| crystal | symmetry | system | experiment | method | remark | result |
|---|---|---|---|---|---|---|
| La3Pd4 | R-3 | spin-orbit: if heavy | - | r2SCAN with the coupling to phonons | - | Sommerfeld coefficient γ in r2SCAN, with any correction for spin-orbit coupling 15.05 mJ/(mol K²) |
| Ho4Sb3 | I-43d | - | volume 26.67 Å³/atom (diffraction) | r2SCAN+rVV10 | - | volume 26.8 Å³/atom |
| Li3Cr(PO4)2 | C2/m | - | - | r2SCAN+U | - | formation energy -2.57 eV/atom |
| MgAl2SiN4 | P21 | - | - | r²SCAN | - | density 3.21 g/cm³; energy above competing phases 43 meV/atom; cohesive energy 5.55 eV/atom |
| ZnIn2SnP4 | P-42m | - | - | G0W0@r2SCAN (with r2SCAN's spin-orbit coupling added) | - | computed least direct gap by G0W0 with spin-orbit coupling 1.39 eV; computed excess of the least direct gap over the band gap by G0W0 with spin-orbit coupling 0.04 eV |
| ZrV2 | I41/amd | - | - | r2SCAN, from the Fermi surface | - | mean plasma frequency 1.36 eV |
| TiNb2C3 | P-3m1 | - | - | isotropic Eliashberg theory in r2SCAN | - | superconducting temperature by isotropic Eliashberg theory in r2SCAN 9.0 K |
| Sc2N4S | Fd-3m | - | - | r²SCAN | - | bulk modulus 228 GPa |
| KMnFeO4 | P21/m | - | - | r2SCAN+U | the magnetic order is undecided | net magnetic moment 0.29 μB/atom |
| YScSe2 | R3m | - | - | isotropic Eliashberg theory in r2SCAN | - | superconducting temperature by isotropic Eliashberg theory 0.0 K |
| Bi2O3 (bismuth oxide) | R-3c | - | Bi2O3 (P21/c): refractive index 2.45 (at 589 nm) | r2SCANh, of the electrons alone, at long wavelengths | - | birefringence 0.002; refractive index 2.426 |
| ordered InAs0.5P0.5 | P3m1 | temperature: 300 | - | r2SCAN+rVV10 | - | lattice thermal conductivity along c at 300 K by the Boltzmann equation in r2SCAN 33.36 W/(m K) |
| Sc3Ga5 | Pnma | - | - | r²SCAN | - | net magnetic moment 0.00 μB/atom |
| AcC2 | I4/mmm | - | - | r²SCAN | - | mean linear thermal expansion at 300 K in the full quasi-harmonic approximation by r2SCAN 9.9 10⁻⁶/K; share of the positive part of the expansion at 300 K that modes with a negative Grüneisen parameter cancel, by r2SCAN 1 %; thermal pressure coefficient from 300 to 1000 K by r2SCAN 2.60 MPa/K |
| ordered GaSb0.5As0.5 | Pmn21 | - | - | r2SCAN+rVV10 | - | energy above competing phases 22 meV/atom |
| Ti3ON | Imm2 | - | - | r²SCAN | - | density 5.15 g/cm³; energy above competing phases 56 meV/atom; cohesive energy 6.28 eV/atom; states at Fermi level 0.68 per eV per atom |
| Zn2WMo2O8 | Cmc21 | - | - | r²SCAN | - | volume 11.0 Å³/atom |
| La2GeTe | R-3m | - | - | derived from Boltzmann transport at a constant relaxation time (r2SCAN's bands fitted to HSE06's, with spin-orbit coupling), and from Boltzmann transport with scattering in proportion to the density of states (r2SCAN's bands fitted to HSE06's, with spin-orbit coupling) | - | Seebeck coefficient without doping at 300 K on which both models agree -19 μV/K |
| Tl2Mg8Te9 (221) | Pm-3m | - | - | r2SCAN+rVV10 | - | surface energy 0.39 J/m2 |
| RbAgSe2 (100) | P4/mbm | - | - | r2SCAN+rVV10 | - | surface energy 0.31 J/m2 |
| vanadium dioxide(M1) | - | non-spin-polarized | VO2 (P21/c): volume 9.79 Å³/atom (diffraction) | r2SCAN+U | - | volume 9.7 Å³/atom |
| CaCo3Ti4O12 | R3 | - | - | r2SCAN+U | - | volume 10.3 Å³/atom |
| NbGe2 (niobium digermanide) | I4/mmm | - | NbGe2 (CrSi2 type, P6222): density 8.295 g/cm³ (X-ray density) | r²SCAN | - | density 8.11 g/cm³; cohesive energy 4.97 eV/atom; states at Fermi level 0.288 per eV per atom |
| TiRuTe | F-43m | - | - | QSGW with the vertex | - | band gap by QSGW with the vertex 1.12 eV; least direct gap by QSGW with the vertex 1.89 eV |
| MgGe4Te5 | I4 | - | - | r2SCAN+rVV10 | - | formation energy -0.21 eV/atom |
| Ta2Nb2Re3 | I4/mmm | - | - | PBEsol | - | formation energy -0.31 eV/atom |
| Pb2WO5 | C2/m | temperature: 900, bands: hse06, carriers: electrons, doping: 19 | - | AMSET without the carriers' screening of phonons (r2SCAN's bands fitted to HSE06's, with spin-orbit coupling) | - | Seebeck coefficient with 10¹⁹ electrons per cm³ at 900 K by AMSET -454 μV/K; peak power factor with electrons at 900 K by AMSET 1.5 μW/(cm K²); peak power factor with electrons at 900 K by AMSET along the best axis 1.9 μW/(cm K²); ratio of the best axis's peak power factor with electrons at 900 K by AMSET to the worst axis's at that doping 3.6; peak figure of merit with electrons at 900 K for an assumed lattice 0.13 |
| Ba2Sc2O5 (210) | P4/mmm | - | - | r²SCAN | - | surface energy 0.89 J/m2 |
| AuSbTe (110) | C2/c | - | - | r2SCAN+rVV10 | - | surface energy 0.40 J/m2 |
| Hf3Be2C4 | R-3m | - | - | r²SCAN | - | net magnetic moment 0.00 μB/atom |
| AgAlGeSe4 | I-4 | temperature: 600, bands: hse06, carriers: holes, doping: 19 | - | AMSET without the carriers' screening of phonons (r2SCAN's bands fitted to HSE06's, with spin-orbit coupling) | - | mobility of holes at 600 K by AMSET 4 cm²/(V s); mobility of holes at 600 K by AMSET along the second-best axis 4 cm²/(V s); share of polar phonons in the pure crystal's scattering of holes at 600 K 90 %; rate at which polar phonons scatter holes in the pure crystal at 600 K 237.2 per ps; mobility with 10¹⁹ holes per cm³ at 600 K by AMSET 3 cm²/(V s); conductivity with 10¹⁹ holes per cm³ at 600 K by AMSET 5 S/cm |
| Bi2ThO4Cl2 | I4/mmm | wavelength: 248, thickness: 2000, diameter: 80, bias: 5, gap: HSE06, bands: semilocal | - | a photodiode's simulation (drift-diffusion, with HSE06's gap and AMSET on r2SCAN's bands) | - | photodiode bandwidth 1.31 GHz; quantum efficiency at 248 nm 100 %; bandwidth-efficiency product 1.31 GHz; saturation current density 515.2 A/cm² |